DFT results

Crystal, Space group, Case, experiment, Method, Result
BeCa2N2, "I4/mmm, #139", -, -, DFT (PBEsol), volume 14.2 Å³ per atom
ordered W0.5Mo0.5S2, "Cmm2, #35", "isolated sheet, 1-layer", "W0.5Mo0.5S2 (alloy, P63/mmc): band gap 2.2 eV (1 layer, 300 K, scanning tunnelling spectroscopy)", r2SCAN+D3(BJ), calculated band gap 1.83 eV
Ru5Pt, P-62m, "neutral Ru-on-Pt antisite, 36-atom cell, Ru-rich", -, r2SCAN meta-GGA, formation energy -0.17 eV
Ag4SiGeS6, "Cm, #8", -, -, HSE06 hybrid DFT, volume 22.1 Å³ per atom